DFT results

InGaAlP₃ (space group P3m1, No. 156)
functional: HSE06@PBE
calculated bandgap energy: 1.6 eV

Mo3Ru3P2 (space group Pm)
functional: DFT (LDA)
density of states within about 0.2 eV of the Fermi energy: 0.740 states/eV per atom

Al2NP (space group P3m1), -1% biaxial strain in the (11-20) plane
functional: PET-OMAD-S (machine-learned potential)
lowest optical-branch frequency at the BZ center (negative for an imaginary mode): 143.3 cm⁻¹

rutile HfO2 (space group P42/mnm)
functional: DFT (PBE)
crystal density: 9.161 g cm⁻³
mean nearest-neighbour distance: 2.097 angstrom
length of lattice vector a: 4.861 angstrom
lattice constant c: 3.229 angstrom
shortest interatomic distance involving Hf: 2.097 angstrom
expt.: HfO2 (phase not stated): density 10.108 g/cm³ (X-ray diffraction)

Mn₄In₃Al₂O₁₄ (space group P321, No. 150)
functional: PBE+U
atomic volume: 12 Å³/atom

LiBiCl₆ (space group R3̄, No. 148), +2% uniaxial deformation along [0001]
functional: DFT (PBEsol)
atomic volume: 24 Å³/atom

VTi₃Si₂Ge₂ (space group Pm, No. 6)
functional: DFT (PBEsol)
density of states within about 0.2 eV of the Fermi energy: 0.526 states/eV per atom

VSi₅C₆ (space group P3m1, No. 156)
functional: PET-OMat-S (machine-learned potential)
stiffness matrix element C44: 90.36 GPa
Poisson's ratio (Voigt–Reuss–Hill average): 0.234
speed of sound (longitudinal, polycrystalline): 10.59 km s⁻¹
polycrystalline shear wave velocity: 6.242 km s⁻¹
θD from elastic constants: 935.0 K

TaSi2C3 (space group P3m1), +3% uniaxial strain along [0001]
functional: DFT (PBE)
density of states within about 0.2 eV of the Fermi energy: 0.429 states/eV per atom

NaH2AlCO5 (space group Imma)
functional: PBEsol+D3(BJ)
remark: doubtful: it includes the strain energy of another functional's geometry
ΔEf: -1.9 eV/atom
expt.: formation enthalpy -1963 kJ/mol (powder, 298 K, HCl solution calorimetry)

BaSr₂Ti₃O₉ (space group P3̄m1, No. 164), biaxial ε∥ = -2%, (0001) plane
functional: DFT (PBE)
calculated bandgap energy: 1.8 eV

PbSi (space group F4̄3m, No. 216)
functional: DFT (PBEsol)
density of states within about 0.2 eV of the Fermi energy: 0.122 states/eV per atom